compound; symmetry; case; theory; remark; result; experiment
cubic perovskite KNiF₃; Pm3̄m; -; PBE; -; "density 3.857 g cm⁻³; average distance from each atom to its closest neighbor 2.195 angstrom; a-axis lattice constant 4.054 angstrom; mean bond length between the Ni site and its 6 nearest neighbours 2.027 angstrom"; density 3.986 g/cm³ (cubic perovskite, 298 K, X-ray density), a = 4.012 Å (perovskite, cubic or pseudocubic cell)
Cl4 Ti1; P2/c; -; PBE+D3(BJ); -; "density 2.540 g cm⁻³; average distance from each atom to its closest neighbor 2.256 angstrom; a-axis lattice constant 6.106 angstrom; cell parameter along the b axis 7.216 angstrom; c 5.911 angstrom; conventional unit cell angle β 107.8 °"; Cl4 Ti1 (P21/c): density 2.06 g/cm³ (solid)
Ge1 Pt1; P6₃mc; -; PBEsol; -; "density 13.32 g cm⁻³; average distance from each atom to its closest neighbor 2.456 angstrom; a-axis lattice constant 2.997 angstrom; c 8.579 angstrom; mean bond length between the Pt site and its 4 nearest neighbours 2.505 angstrom"; -
As1 Ba1 P1 Pd2; P4mm; -; PBE; -; "density 6.906 g cm⁻³; average distance from each atom to its closest neighbor 2.659 angstrom; a-axis lattice constant 4.348 angstrom; c 5.799 angstrom; mean bond length between the Ba site and its 16 nearest neighbours 3.552 angstrom"; -
Co1 Ni6 Pd1; P4/mmm; -; PBEsol; -; "density 9.801 g cm⁻³; average distance from each atom to its closest neighbor 2.449 angstrom; a-axis lattice constant 3.533 angstrom; c 7.023 angstrom; mean bond length between the Pd site and its 12 nearest neighbours 2.533 angstrom"; -
Br6 Cs2 Pb1 Sn1; P4/mmm; P4/mmm order with 33% unlike pairs; r2SCAN; -; "density 4.357 g cm⁻³; average distance from each atom to its closest neighbor 3.171 angstrom"; -
Na1 Ni1 O2; P1̄; -; PBEsol; -; "density 4.820 g cm⁻³; average distance from each atom to its closest neighbor 2.000 angstrom; a-axis lattice constant 2.834 angstrom; cell parameter along the b axis 3.027 angstrom; c 5.400 angstrom; mean bond length between the Ni site and its 4 nearest neighbours 1.896 angstrom"; Na1 Ni1 O2 (monoclinic low-temperature form, C2/m): density 4.72 g/cm³
C1 Ge1 Si2; P3m1; at 4 GPa; PBEsol; -; "density 4.225 g cm⁻³; average distance from each atom to its closest neighbor 2.083 angstrom; shortest center-to-vertex distance in the C coordination polyhedron 1.824 angstrom; largest C–ligand distance in the first coordination shell 1.958 angstrom; (V − V_0)/V_0 -6.931 %"; -
Mn1 N1 Ni3; P4/mmm; -; PBEsol; -; "density 7.995 g cm⁻³; average distance from each atom to its closest neighbor 2.003 angstrom; a-axis lattice constant 3.692 angstrom; c 3.734 angstrom; mean radius of the first coordination shell around the nickel site 2.427 angstrom"; -
O1 Pb3 Si1; Pm3̄m; -; PBE; -; "density 8.862 g cm⁻³; average distance from each atom to its closest neighbor 2.705 angstrom; a-axis lattice constant 4.996 angstrom; mean bond length between the Pb site and its 2 nearest neighbours 2.498 angstrom"; -
Nb2 O8 Ta1 Ti1; Cm; -; PBEsol; -; "density 5.825 g cm⁻³; average distance from each atom to its closest neighbor 1.912 angstrom; a-axis lattice constant 12.63 angstrom; cell parameter along the b axis 3.885 angstrom; c 6.721 angstrom; conventional unit cell angle β 110.3 °"; -
Ag1 F1; Pm3̄m; -2% biaxial strain in the (001) plane; PBEsol; -; "density 8.293 g cm⁻³; average distance from each atom to its closest neighbor 2.547 angstrom; shortest center-to-vertex distance in the F coordination polyhedron 2.547 angstrom; largest F–ligand distance in the first coordination shell 2.547 angstrom; (001) out-of-plane strain 2.744 %"; unstrained Ag1 F1 (Fm-3m): density 7.076 g/cm³ (293 K)
Ce1 Mg1; Pm3̄m; +0.8% uniaxial strain along [001]; PBEsol; -; "density 5.142 g cm⁻³; average distance from each atom to its closest neighbor 3.255 angstrom; shortest center-to-vertex distance in the Mg coordination polyhedron 3.255 angstrom; largest Mg–ligand distance in the first coordination shell 3.255 angstrom; mean lateral strain ε_lat -0.346 %"; -
B2 RuAl; Pm-3m; -; LDA; -; "density 8.224 g cm⁻³; average distance from each atom to its closest neighbor 2.561 angstrom; a-axis lattice constant 2.957 angstrom; mean bond length between the Ru site and its 8 nearest neighbours 2.561 angstrom"; density 7.95 g/cm³ (B2), a = 2.992 Å (diffraction)
ordered Sr₀.₅Ca₀.₅O; Pnma; -; PBEsol; -; "density 4.284 g cm⁻³; average distance from each atom to its closest neighbor 2.333 angstrom; a-axis lattice constant 6.034 angstrom; cell parameter along the b axis 3.484 angstrom; c 11.78 angstrom; minimum Ca–neighbor distance d_min 2.249 angstrom"; -
L12 Pd₃Fe; -; -; PBEsol; -; "density 11.13 g cm⁻³; average distance from each atom to its closest neighbor 2.704 angstrom; a-axis lattice constant 3.824 angstrom; mean bond length between the Pd site and its 12 nearest neighbours 2.704 angstrom"; a = 3.851 Å (cP4, L1_2 type)
Cu1 Pd1 Sn2; Pnnm; -; PBE; -; "density 8.457 g cm⁻³; average distance from each atom to its closest neighbor 2.704 angstrom; a-axis lattice constant 5.369 angstrom; cell parameter along the b axis 7.144 angstrom; c 4.170 angstrom; mean bond length between the Pd site and its 8 nearest neighbours 2.735 angstrom"; -
SiGe; Pmm2; -; r2SCAN; -; "density 3.917 g cm⁻³; average distance from each atom to its closest neighbor 2.388 angstrom; a-axis lattice constant 3.924 angstrom; cell parameter along the b axis 7.846 angstrom; c 5.547 angstrom; mean bond length between the Ge site and its 4 nearest neighbours 2.421 angstrom"; -
PtS2; P-3m1; -; PBE+D3(BJ); -; "density 8.315 g cm⁻³; average distance from each atom to its closest neighbor 2.392 angstrom; a-axis lattice constant 3.579 angstrom; c 4.665 angstrom; mean bond length between the S site and its 3 nearest neighbours 2.392 angstrom"; density 7.66 g/cm³ (hexagonal, powder), a = 3.537 Å (CdI2 type)
B32 LiAl; -; +0.75% biaxial strain in the (001) plane; PBEsol; -; "density 1.773 g cm⁻³; average distance from each atom to its closest neighbor 2.743 angstrom; shortest center-to-vertex distance in the Li coordination polyhedron 2.743 angstrom; largest Li–ligand distance in the first coordination shell 2.743 angstrom; (001) out-of-plane strain -0.840 %"; unstrained LiAl (δ, cubic, Fd-3m): density 1.725 g/cm³
CuAu-ordered InGaP2; P-4m2; -; PBEsol; -; "density 4.521 g cm⁻³; average distance from each atom to its closest neighbor 2.417 angstrom; a-axis lattice constant 3.989 angstrom; c 5.691 angstrom; mean bond length between the P site and its 4 nearest neighbours 2.452 angstrom"; -
Hf1 N3 Zr2; Immm; -; PBEsol; -; "density 9.575 g cm⁻³; average distance from each atom to its closest neighbor 2.248 angstrom; a-axis lattice constant 3.205 angstrom; cell parameter along the b axis 4.530 angstrom; c 9.627 angstrom; mean bond length between the Hf site and its 6 nearest neighbours 2.242 angstrom"; -
ordered MoGe₀.₅Sn₀.₅; P3m1; -; PBE; -; "density 7.710 g cm⁻³; average distance from each atom to its closest neighbor 2.629 angstrom; a-axis lattice constant 4.123 angstrom; c 5.607 angstrom; mean bond length between the Mo site and its 4 nearest neighbours 2.643 angstrom"; -
perovskite KCoF3; Pm-3m; -; PBEsol; not the ground state; "density 3.940 g cm⁻³; average distance from each atom to its closest neighbor 2.181 angstrom; a-axis lattice constant 4.028 angstrom; mean bond length between the Co site and its 6 nearest neighbours 2.014 angstrom"; density 3.82 g/cm³ (perovskite), a = 4.08 Å (perovskite, cubic or pseudocubic cell)